Calculated properties

HgCa2Ge (space group No. 139) by MS-B86bl => V/N 26.2 Å^3/atom
HgZn2CdSeTe3 (space group No. 8), +1% biaxial strain in the (001) plane by GGA-PBEsol (remark: without LO-TO splitting) => maximum zone-center phonon frequency (no LO-TO splitting) 182 1/cm
KRb3S2 (space group No. 115) by BLYP => Hill shear modulus 7.20 GPa, Young's modulus E in the Hill approximation 18.55 GPa, elastic stiffness constant C11 23.79 GPa, elastic stiffness constant C12 12.32 GPa, elastic stiffness constant C13 7.70 GPa, elastic stiffness constant C33 28.37 GPa
manganese gallium selenide (space group No. 121) by PET-OMat-S (machine-learned potential) => V/N 25.5 Å^3/atom [observed: MnGa2Se4 (I-4): volume 24.76 Å³/atom (diffraction)]